Computed values

1. In2Ga2As3P (space group P3m1): vdW-DF-cx ΔEf -0.2 eV per atom
2. indium suboxide (space group Pn-3m, no. 224): DFT (PBEsol) (remark: doubtful) elastic stiffness c11 75.47 GPa, elastic stiffness c12 47.90 GPa
3. L12 MgAg3 (space group Pm-3m), +1.5% biaxial strain in the (001) plane, other dimensions held: EAM (force field) (remark: without LO-TO splitting) top zone-centre optical mode 260 cm-1
4. MgZn2O3 (magnesium zinc oxide) (space group Imm2, no. 44), at 10 GPa: MACE-MPA-0 (machine-learned potential) V/N 11 A^3/atom
5. gallium telluride, two-dimensional structure, uniaxial ΔL/L0 = +4% along the in-plane direction orthogonal to a shortest lattice vector: DFT (r2SCAN) CBM depth below vacuum 3.4 eV
6. tantalum arsenide (space group P63/mmc, no. 194): DFT (PBEsol) V/N 17 A^3/atom
7. HfWO5 (space group Pmm2): PET-OMat-S (machine-learned potential) lowest optical phonon frequency at Γ (imaginary shown as negative) 19.18 cm-1
8. AlAs2Ga2Sb (space group Imm2, no. 44): DFT (PBEsol) lowest optical phonon frequency at Γ (imaginary shown as negative) 58.59 cm-1
9. ordered InAl0.5Ga0.5O3 (space group R3, no. 146): DFT (PBE) V/N 11 A^3/atom
10. Pb2HfSnO6 (lead hafnium tin oxide) (space group P4/mmm, no. 123): DFT (PBE) theoretical band gap 2.4 eV
11. ordered SnSe1.25S0.75 (space group Cm, no. 8): PET-MAD-S 1.6 (machine-learned potential) lowest optical phonon frequency at Γ (imaginary shown as negative) 55.49 cm-1
12. zincblende zinc sulfide (space group F-43m, no. 216), +2.4% biaxial strain parallel to (001), zero out-of-plane strain: DFT (PBEsol) one-third of the trace of the high-frequency dielectric tensor 6.104, long-wavelength index of refraction (isotropic average) 2.471 [experiment: unstrained ZnS (F-43m): electronic permittivity 5.13; unstrained ZnS (cubic, F-43m): refractive index 2.35 (at 633 nm, bulk)]
13. Rh2O3(II)-type indium oxide: DFT (PBEsol) energy per atom referenced to the Ia-3 structure 38.93 meV/atom
14. 2H-silicon carbide, biaxial ε∥ = +1%, (0001) plane: PET-OMAD-S (machine-learned potential) V/N 11 A^3/atom [experiment: unstrained SiC (P63mc): volume 10.34 Å³/atom (diffraction)]
15. rutile germanium dioxide: SevenNet-l3i5 (machine-learned potential) energy per atom referenced to the Ima2 structure -10.25 meV/atom
16. Ga2BP3 (space group Imm2), -3% biaxial strain in the (001) plane: DFT (PBEsol) (remark: without LO-TO splitting) top zone-centre optical mode 722 cm-1
17. Cd2HgF6 (cadmium mercury fluoride) (space group C2/c, no. 15): SevenNet-0+D3(BJ) (machine-learned potential) transverse sound velocity vt of the polycrystalline aggregate 1.423 km s⁻¹, Debye characteristic temperature from elastic data 200.3 K
18. CSi2 (space group Imma, no. 74): DFT (PBEsol) V/N 14 A^3/atom
19. Ga2Al3P3As2 (space group Cm): SevenNet-0 (machine-learned potential) V/N 22 A^3/atom
20. C (space group Fd-3m), +1% biaxial strain in the (001) plane: PBE+D3(BJ) V/N 6 A^3/atom [experiment: unstrained C (Fd-3m): volume 5.67 Å³/atom (323 K, diffraction)]
21. ordered Hf0.25Zr0.75Se2 (space group P-3m1, no. 164): PET-OMat-S+D3(BJ) (machine-learned potential) lowest optical phonon frequency at Γ (imaginary shown as negative) 65.80 cm-1
22. AlBNP (space group P3m1): r2SCAN+D3(BJ)-ATM VRH shear modulus G 127.0 GPa, Young's modulus E in the Hill approximation 308.2 GPa, elastic stiffness c11 395.5 GPa, elastic stiffness c12 85.33 GPa, elastic stiffness c13 59.38 GPa
23. intermetallic Pt2NiCu3 (space group P-3m1, no. 164), biaxial ε∥ = -2%, (0001) plane: DFT (PBE) density of states N(E) averaged over approximately EF ± 0.2 eV 0.759 states/eV per atom, spin polarization P close to the Fermi level -47.83 %, largest local spin magnetic moment μ_spin 0.685 Bohr magnetons, total energy per atom referenced to zero strain 12.15 meV/atom, ⟨σ∥⟩ (tension positive) -7.785 GPa
24. Ge4SSe3 (space group Pm): DFT (LDA) orientationally averaged effective hole mass (harmonic average) 0.532 m_0